Calculated properties

rutile-type vanadium(II) fluoride / PBEsol / magnetization M 1.00 μB/atom
Al2CoTa in #69, +1.6% uniaxial strain along [010], other dimensions held / PBEsol / magnetization M 0.00 μB/atom
CrNbCSi in #160, at 6 GPa / PW91 / magnetization M 0.17 μB/atom
NiCoFe4 in #6 / PBE / magnetization M 2.04 μB/atom
CrFeSiGe in #4, +1% biaxial strain in the (100) plane / LDA / magnetization M 0.40 μB/atom
Cd3FeCoO6 in R-3c / PBE+U / magnetization M 0.00 μB/atom
AlFeBi2O6 in #38 / r²SCAN (remark: not the ground state) / magnetization M 0.47 μB/atom
Mn2AlB2 MAB phase in Cmmm / PW91 / magnetization M 0.11 μB/atom
Mn2KO3 in #166 / PBE+U / magnetization M 1.33 μB/atom
CoPd in #166 / optB86b-vdW (remark: not the ground state) / magnetization M 0.00 μB/atom; vs experiment: CoPd (alloy, Fm-3m): saturation moment per atom 1.165 μB (magnetic induction)
Ni3Zn in Pm-3m, on the lattice of Ni3Si / WC / magnetization M 0.30 μB/atom
gamma′-Fe4C in Pm-3m, -1.5% uniaxial strain along [111] / RPBE / magnetization M 1.64 μB/atom